First-principles data

When marcasite-type RuAs2 [Pnnm] is calculated with rev-vdW-DF2, the theoretical band gap is 0.4 eV. When it is measured, the band gap is 0.69 eV (powder, temperature-dependent resistivity).
When copper niobium oxide (CuNb₃O₈) [P2₁/c, no. 14] is calculated with GGA-PBEsol, the volume is 11 Å³ per atom. Measurements on it find a volume of 11.67 Å³/atom (diffraction).
When Al₄B₁₄Ba₆O₃₃ [P1̄, no. 2] (geometry optimized with r2SCAN) is calculated with HISS, the theoretical least direct gap is 7.17 eV.
When Cs₂P₂Se₆Sn [P2₁/c, no. 14] is calculated with optB88-vdW, the volume is 33 Å³ per atom. Experiment gives Cs2P2Se6Sn (P21/c) a volume of 32.97 Å³/atom (293 K, diffraction).
When strontium bismuth oxide (SrBi₂O₆) [P3̄1m, no. 162] is calculated with r²SCAN, the theoretical least direct gap is 2.02 eV.
When defect chalcopyrite HgIn₂Te₄ [I4̄, no. 82] is calculated with r2SCANh, the volume is 36 Å³ per atom. In the lab, HgIn2Te4 (I-4) shows a volume of 33.81 Å³/atom (diffraction).
When Cs₂Ge₃Se₈Zn [P2₁2₁2₁, no. 19] is calculated with r2SCAN0, the theoretical band gap is 3.4 eV. Measurements on it find a band gap of 2.31 eV (orthorhombic).
We ran HSE06+D3 on CsCl-type CsBr [Pm-3m] and found that its elastic constant C33 is 32.7 GPa, its elastic constant C44 is 10.1 GPa and its elastic constant C66 is 10.1 GPa. Experiment gives it a C44 of 9.99 GPa (single crystal, 4.2 K).
When orthorhombic tantalum(V) nitride is calculated with r2SCAN+rVV10, the theoretical band gap is 1.6 eV.
We ran revPBE on WOCl4 [I4] (remark: the highest polar mode's) and found that its TO phonon at Γ is 1005 cm⁻¹.
We ran TASK on CdCuO₆Se₂ [P2₁/c, no. 14] (geometry optimized with r2SCAN) and found that its theoretical band gap is 1.7 eV.
When rhombohedral BiI3 [R-3] is calculated with BLYP (remark: it relaxed far from the starting structure), the lattice constant a is 8.132 Å and the lattice constant c is 37.378 Å. Experimentally, it has a = 7.525, c = 20.72 Å (rhombohedral layered, hexagonal setting, X-ray diffraction).
When 312 MAX phase C₂GeTi₃ is calculated with rev-vdW-DF2, the net moment is 0.0 μB per atom.
When Th2S3 [Pnma] is calculated with r²SCAN, the cohesive energy is 6.36 eV per atom.
We ran vdW-DF-cx on 1T-titanium diselenide and found that its elastic constant C33 is 49.0 GPa, its elastic constant C44 is 19.8 GPa and its elastic constant C66 is 45.4 GPa. As measured, it has a C33 of 39 GPa (trigonal, single crystal, inelastic neutron scattering), a C44 of 14.3 GPa and a C66 of 39 GPa (trigonal, single crystal, inelastic neutron scattering).
We ran r²SCAN on cervantite (antimony tetroxide) and found that its cohesive energy is 4.24 eV per atom. Experimentally, SbO2 (phase not stated) has a cohesive energy of 4.1853 eV per atom (0 K).
We ran PBE+D3 on ClNa₃O₄W [P4/nmm, no. 129] (remark: D3 may have made this false) and found that its lattice constant a is 7.492 Å and its lattice constant c is 5.312 Å. Measurements on ClNa3O4W (P4/nmm) find a = 7.518, c = 5.36 Å (293 K, diffraction).
We ran G0W0 and the Wannier-Mott model, for the lowest exciton, which may be dark or indirect on orthorhombic antimony selenide [Pnma, no. 62] (at the r2SCAN+rVV10 geometry) (remark: with the binding by the Wannier–Mott model) and found that its theoretical optical gap is 1.45 eV. Measurements on it find a band gap of 1.2 eV (300 K).
We ran GGA-PBEsol on alpha-selenium dioxide and found that its volume is 15 Å³ per atom. In the lab, it shows a volume of 14.65 Å³/atom (173 K, diffraction).
We ran r2SCAN+D4 on CrSb2 [Pnnm] and found that its energy of formation is -0.1 eV per atom.
We ran rVV10 on CsVO₃ (cesium metavanadate) [Pbcm, no. 57] and found that its lattice constant a is 5.408 Å, its lattice constant b is 12.131 Å and its lattice constant c is 5.824 Å. Experimentally, it has a = 5.393, b = 12.249, c = 5.786 Å (diffraction, on the paper's own axes).
We ran GGA-PBEsol on Ca₄PrO(BO₃)₃ (praseodymium calcium oxyborate) [Cm, no. 8] and found that its electronic permittivity is 3.29.
When CsH₂PO₄ (cesium dihydrogen phosphate) [P2₁/m, no. 11] is calculated with revPBE+D3, the energy of formation is -1.8 eV per atom. In the lab, it shows a formation enthalpy of -374 kcal/mol (298 K).
When zinc-blende gallium phosphide (geometry optimized with r2SCAN) is calculated with LC-ωPBE, the theoretical least direct gap is 7.50 eV. In the lab, it shows a smallest direct gap of 2.78 eV (298 K, at zone centre).
When skutterudite LaOs₄Sb₁₂ is calculated with r2SCANh, the volume is 24 Å³ per atom.
We ran rev-vdW-DF2 on olivine magnesium orthosilicate and found that its energy of formation is -3.0 eV per atom. In the lab, Mg2SiO4 (Pnma) shows a formation enthalpy of -520.53 kcal/mol, or -3.2246 eV/atom (298 K).
We ran r2SCAN0 on GaBr₃ (gallium tribromide) [P2₁/c, no. 14] and found that its volume is 35 Å³ per atom. When it is measured, the volume is 32.76 Å³/atom (diffraction).
We ran LAK on CsB₃O₅ (cesium triborate) [P2₁2₁2₁, no. 19] and found that its theoretical band gap is 5.9 eV. Experiment gives it an optical gap of 7.42 eV (absorption edge).
We ran B3LYP on β-germanium disulfide [P2₁/c, no. 14] (remark: it relaxed far from the starting structure) and found that its theoretical least direct gap is 3.76 eV.
We ran SCAN on t-tellurium and found that its theoretical band gap is 0.2 eV. As measured, Te (P3121) has a band gap of 0.34 eV (hexagonal).
When chalcanthite (CuSO₄·5H₂O) is calculated with rVV10, the net moment is 0.0 μB per atom.
We ran r2SCAN0 on GdFe₃(BO₃)₄ (gadolinium iron borate) [R32, no. 155] and found that its isotropic shear modulus is 64.8 GPa, its isotropic Young's modulus is 175 GPa, its isotropic Poisson's ratio is 0.350, its elastic constant C11 is 364 GPa, its elastic constant C12 is 203 GPa and its elastic constant C13 is 119 GPa.